Tl2Hg3Se4 [C2/c], on the r2SCAN+rVV10 structure / G0W0@PBE / calculated minimum vertical gap between the valence and conduction bands 1.80 eV; vs experiment: optical gap 1.57 eV (at an unstated temperature)
dilithium tetraborate [#110] / optB88-vdW / B_0 42 GPa